Computed values

TaWS$_2$Se$_2$, 2D sheet, uniaxial ΔL/L$_0$ = +0.8% along the in-plane direction orthogonal to a shortest lattice vector; PBE; computed energy band gap 0.00 eV
tetragonal Gd$_2$CuAl$_{12}$ (space group No. 125); PBE+U; max. atomic spin moment m$_s$ 6.930 Bohr magnetons
B2 MgY; LDA; volume per atom 25.5 A^3/atom; vs measured: volume = 27.20 Å³/atom (diffraction)
rock-salt sodium bromide; PBE0@PBE; computed energy band gap 6.11 eV; vs measured: band gap = 7.5 eV (NaCl structure)